Simulation summary

DFT-PBE run on TiNiSi2 [Pmn21], (100) facet, 5.7-Å-thick slab finished: surface energy = 1.41 J/m²
SCAN run on Al2O3, (0001) film, about 9 Å thick, with Sc for the outermost Al finished: electron affinity = 0.78 eV
non-SCC DFTB (tight binding) run on 3C-SiC [F-43m] finished: volume = 10.5 Å³ per atom [experimental value: volume 10.35 Å³/atom (diffraction)]
DFT (LDA) run on quaternary Heusler RuFeCoSi finished: lowest optical phonon at the zone centre (negative if imaginary) = 233.2 cm⁻¹